At the r2SCAN+rVV10 level, Mo substituting for Mn in MnIr7 (space group I4/mmm) (1 in 4) shows an electronic DOS in a window of about ±0.4 eV centered on the Fermi energy of 0.800 states/eV per atom, a near-E_F spin polarization of 3.85 %, a total spin moment m_s of the cell of 3.905 μ_B and a max. atomic spin moment m_s of 3.760 μ_B.
At the r2SCAN+SOC level, a (010)-oriented surface of orthorhombic Cs2PdS2 (space group Immm) (14.7 Å thick) shows a calculated E_g^dir of 1.051 eV.
According to HSEsol, tetragonal Sc4AlInSi4 (space group P4/m) has a calculated bandgap of 0.0 eV.
According to DFT-r2SCAN, Hg_Al in Nb2AlC MAX phase (1 of 8 replaced) has an electronic DOS in a window of about ±0.4 eV centered on the Fermi energy of 0.371 states/eV per atom.
At the HISS level, a (100)-oriented surface of orthorhombic InGa4P4Sb (space group Imm2) (6.0 Å thick) shows a calculated bandgap of 1.2 eV.
According to DFT-PBEsol, the (100) surface of ZnIn2SnSb4 (space group I-42m) (16.0 Å film) has a calculated bandgap of 0.4 eV.
According to DFT-HSE06, the (110) surface of K2GeF6 (space group Fm-3m) (11.6 Å film) has an average nearest-neighbor distance ⟨d_NN⟩ of 2.026 Å, a vertical distance between the film's topmost and bottommost nuclei of 11.10 Å and a minimum nearest-neighbour distance of 1.782 Å.
At the DFT-r2SCAN level, C_N (site 1 of 2) in monoclinic Ga5AlN2As4 (space group Cm) (1 of 6 replaced) shows an electronic DOS in a window of about ±0.4 eV centered on the Fermi energy of 0.117 states/eV per atom.
At the PET-OMat-S (machine-learned potential) level, tetragonal TaAs2 (space group I4/mmm) (remark: without LO-TO splitting) shows a top zone-centre optical mode of 199 1/cm. Experimentally, TaAs2 (monoclinic, C2/m) has a highest zone-centre phonon of 286.3 cm⁻¹ (single crystal, 10 K, polarized Raman scattering).
According to rVV10, monoclinic Nb2W2S3Se5 (space group Pm) has an electronic DOS in a window of about ±0.4 eV centered on the Fermi energy of 0.456 states/eV per atom.
According to rev-vdW-DF2, monoclinic HfTi4C5 (space group C2/m) has an electronic DOS in a window of about ±0.4 eV centered on the Fermi energy of 0.158 states/eV per atom.
At the DFT-HSE06 level, Be3HgMg2Te6 (space group Cm) shows a calculated bandgap of 1.7 eV.
According to DFT-r2SCAN, tetragonal W2Mn4GeSi (space group P4/mmm) has an electronic DOS in a window of about ±0.4 eV centered on the Fermi energy of 0.395 states/eV per atom.
At the rVV10 level, neutral W_Te (site 1 of 4) in monoclinic WMo3S4Te4 (space group Cm) (24-site supercell, all Δμ = 0 relative to the elemental phases) shows an E_form of 4.1 eV.
According to DFT-HSE06, a (110)-oriented surface of tetragonal Ru4CoAl5 (space group P4/mmm) (4.2 Å thick) has an electronic DOS in a window of about ±0.2 eV centered on the Fermi energy of 0.393 states/eV per atom, a near-E_F spin polarization of -2.33 % and a max. atomic spin moment m_s of 1.656 μ_B.
According to DFT (LDA), Ge_P in monoclinic Cd2Si2PAs3 (space group C2) (1 of 4 replaced) (remark: doubtful: the moment doesn't fit the electron count, so bands are partly filled on this k-mesh) has a total spin moment m_s of the cell of 0.575 μ_B and a max. atomic spin moment m_s of 0.063 μ_B.
According to DFT-r2SCAN, a (001)-oriented surface of tetragonal CaMg4Au2 (space group P4_2/mnm) (4.4 Å thick) (remark: doubtful) has a WF of 3.5 eV.
According to HISS+SOC, tetragonal In2Ga3As4Sb (space group I-4m2) has a calculated largest spacing between adjacent energy levels near the Fermi level of 0.529 eV and a calculated occupied-unoccupied gap of 0.529 eV.
At the DFT-r2SCAN level, rhombohedral Pd2Se3 (space group R-3c) shows a calculated bandgap of 0.0 eV.
According to SevenNet-0 (machine-learned potential), neutral Va_F (2-fold site) in tetragonal CsPb2F5 (space group I4/mmm) (32-site supercell, all Δμ = 0 relative to the elemental phases) has an E_form of 4.1 eV.
According to PBEsol+DMFT, Ti substituting for Sn in rock-salt SnSe (space group Fm-3m) (1 in 16) has a largest screened d-shell local moment in the paramagnetic phase of 2.177 μ_B and a largest instantaneous d-shell magnetic moment of 2.414 μ_B.
At the WC level, In_Si in orthorhombic Ta5B2Si (space group Fmmm) (1 of 4 replaced) shows an electronic DOS in a window of about ±0.4 eV centered on the Fermi energy of 0.381 states/eV per atom.
At the DFT-PBEsol level, Ir_Co (next to 6 Co, 3 Cu and 3 Ni) in rhombohedral Co4NiCu2 (space group R3m) (with 25% iridium) shows an electronic DOS in a window of about ±0.4 eV centered on the Fermi energy of 1.062 states/eV per atom, a near-E_F spin polarization of -47.79 %, a total spin moment m_s of the cell of 5.759 μ_B and a max. atomic spin moment m_s of 1.738 μ_B.
According to PET-OMat-S (machine-learned potential), monoclinic MnPd4Pt (space group C2/m) (remark: not the ground state) has a bulk modulus K of 119 GPa.